## Ag2ZrTeO6 [R-3]
HSE06 results
high-frequency dielectric constant: 4.48
refractive index: 2.12
birefringence magnitude: 0.023
reflectivity below the band gap: 0.128
high-frequency polarizability α$_∞$: 15.8 Å³ per formula unit

## Bi$_2$AgS$_3$Cl [P2$_1$/m]
HSE06 results
high-frequency dielectric constant: 9.63
refractive index: 3.10
birefringence magnitude: 0.521
reflectivity below the band gap: 0.263
high-frequency polarizability α$_∞$: 29.3 Å³ per formula unit

## Sr$_2$SiO$_4$ [Fddd]
r²SCAN results
high-frequency dielectric constant: 2.91
vibrational part of the static dielectric constant: 5.31
refractive index: 1.70
birefringence magnitude: 0.005
reflectivity below the band gap: 0.068
high-frequency polarizability α$_∞$: 9.80 Å³ per formula unit
measured: Sr2SiO4 (P21/c): refractive index = 1.756 (at 589 nm, greatest principal value, immersion)

## Cd4ZnS5 [R3m]
r²SCAN results
high-frequency dielectric constant: 5.51
vibrational part of the static dielectric constant: 3.71
refractive index: 2.35
birefringence magnitude: 0.016
reflectivity below the band gap: 0.162
high-frequency polarizability α$_∞$: 34.7 Å³ per formula unit

## Cr$_3$Mg$_2$YS$_8$ [R$\bar{3}$m]
HSE06 results
high-frequency dielectric constant: 6.11
refractive index: 2.47
birefringence magnitude: 0.139
reflectivity below the band gap: 0.180
high-frequency polarizability α$_∞$: 42.6 Å³ per formula unit

## AgCoSe$_2$O$_8$ [C2/m]
r2SCAN+U and HSE06 results
high-frequency dielectric constant: 4.41
vibrational part of the static dielectric constant: 4.06
refractive index: 2.10
birefringence magnitude: 0.325
reflectivity below the band gap: 0.126
high-frequency polarizability α$_∞$: 20.2 Å³ per formula unit

## ScSrPO [Pmc2$_1$]
r²SCAN results
high-frequency dielectric constant: 5.49
vibrational part of the static dielectric constant: 5.46
refractive index: 2.34
birefringence magnitude: 0.313
reflectivity below the band gap: 0.161
high-frequency polarizability α$_∞$: 13.6 Å³ per formula unit

## C$_{12}$H$_{12}$F$_4$O$_8$Zn [P$\bar{1}$]
r2SCAN and r2SCAN+rVV10 results
high-frequency dielectric constant: 2.49
vibrational part of the static dielectric constant: 1.06
refractive index: 1.58
birefringence magnitude: 0.210
reflectivity below the band gap: 0.050
high-frequency polarizability α$_∞$: 28.0 Å³ per formula unit

## RhDySr$_3$O$_6$ [R$\bar{3}$c]
r²SCAN results
high-frequency dielectric constant: 4.44
vibrational part of the static dielectric constant: 8.88
refractive index: 2.11
birefringence magnitude: 0.192
reflectivity below the band gap: 0.127
high-frequency polarizability α$_∞$: 19.9 Å³ per formula unit

## BiLuO$_3$ [R$\bar{3}$]
HSE06 results
high-frequency dielectric constant: 4.77
refractive index: 2.18
birefringence magnitude: 0.060
reflectivity below the band gap: 0.138
high-frequency polarizability α$_∞$: 9.89 Å³ per formula unit

## Gd$_2$SCl$_4$ [C2/c]
HSE06 results
high-frequency dielectric constant: 4.14
refractive index: 2.03
birefringence magnitude: 0.073
reflectivity below the band gap: 0.116
high-frequency polarizability α$_∞$: 20.4 Å³ per formula unit

## SrBa$_3$O$_4$ [Cmmm]
HSE06 results
high-frequency dielectric constant: 3.61
refractive index: 1.90
birefringence magnitude: 0.001
reflectivity below the band gap: 0.096
high-frequency polarizability α$_∞$: 18.0 Å³ per formula unit

## 27R-SiC
HSE06 results
high-frequency dielectric constant: 6.46
refractive index: 2.54
birefringence magnitude: 0.044
reflectivity below the band gap: 0.190
high-frequency polarizability α$_∞$: 3.18 Å³ per formula unit
measured: SiC (6-layer polytype, P63mc): size of the birefringence = 0.043 (at 589 nm, Thibault's sodium-light value); SiC (F-43m): electronic permittivity = 6.52; SiC (wurtzite, P63mc): refractive index = 2.654

## Li5GaS4 [P21/m]
HSE06 results
high-frequency dielectric constant: 4.17
refractive index: 2.04
birefringence magnitude: 0.043
reflectivity below the band gap: 0.117
high-frequency polarizability α$_∞$: 20.6 Å³ per formula unit

## hexagonal LaO$_3$H$_3$
r²SCAN results
high-frequency dielectric constant: 3.17
refractive index: 1.78
birefringence magnitude: 0.061
reflectivity below the band gap: 0.079
high-frequency polarizability α$_∞$: 7.15 Å³ per formula unit
largest ω$_{LO}$ among the polar modes: 3799 cm⁻¹
measured: refractive index = 1.76 (at 589 nm)

## MoCl$_3$ [P$\bar{3}$1c]
HSE06 results
high-frequency dielectric constant: 3.75
refractive index: 1.94
birefringence magnitude: 0.244
reflectivity below the band gap: 0.102
high-frequency polarizability α$_∞$: 11.1 Å³ per formula unit

## GaScBa$_2$Te$_5$ [Cmc2$_1$]
r2SCAN and r2SCAN+rVV10 results
high-frequency dielectric constant: 8.01
vibrational part of the static dielectric constant: 7.12
refractive index: 2.83
birefringence magnitude: 0.233
reflectivity below the band gap: 0.228
high-frequency polarizability α$_∞$: 51.5 Å³ per formula unit

## CoRb$_2$F$_4$ [I4/mmm]
r2SCAN+U and HSE06 results
high-frequency dielectric constant: 2.18
vibrational part of the static dielectric constant: 3.70
refractive index: 1.48
birefringence magnitude: 0.010
reflectivity below the band gap: 0.037
high-frequency polarizability α$_∞$: 7.89 Å³ per formula unit

## La2CuRuO6 [C2/m]
PBEsol+U results
high-frequency dielectric constant: 7.90
vibrational part of the static dielectric constant: 15.7
refractive index: 2.81
birefringence magnitude: 0.453
reflectivity below the band gap: 0.226
high-frequency polarizability α$_∞$: 20.5 Å³ per formula unit

## farringtonite (Mg$_3$P$_2$O$_8$)
HSE06 results
high-frequency dielectric constant: 2.35
refractive index: 1.53
birefringence magnitude: 0.016
reflectivity below the band gap: 0.044
high-frequency polarizability α$_∞$: 11.7 Å³ per formula unit
measured: refractive index = 1.544 (farringtonite, at 589 nm, middle principal value, natural mineral)

## WFe$_2$O$_6$ [Pbcn]
r2SCAN+U and HSE06 results
high-frequency dielectric constant: 6.13
vibrational part of the static dielectric constant: 34.1
refractive index: 2.48
birefringence magnitude: 0.112
reflectivity below the band gap: 0.180
high-frequency polarizability α$_∞$: 14.4 Å³ per formula unit

## YLaS$_2$F$_2$ [P4mm]
r²SCAN results
high-frequency dielectric constant: 5.28
vibrational part of the static dielectric constant: 12.7
refractive index: 2.30
birefringence magnitude: 0.263
reflectivity below the band gap: 0.155
high-frequency polarizability α$_∞$: 14.9 Å³ per formula unit

## BiTiSbO6 [P312]
HSE06 results
high-frequency dielectric constant: 4.99
refractive index: 2.23
birefringence magnitude: 0.064
reflectivity below the band gap: 0.146
high-frequency polarizability α$_∞$: 16.0 Å³ per formula unit

## FeCoF$_4$ [P2$_1$/c]
r2SCAN+U and HSE06 results
high-frequency dielectric constant: 2.40
vibrational part of the static dielectric constant: 3.82
refractive index: 1.55
birefringence magnitude: 0.016
reflectivity below the band gap: 0.047
high-frequency polarizability α$_∞$: 5.45 Å³ per formula unit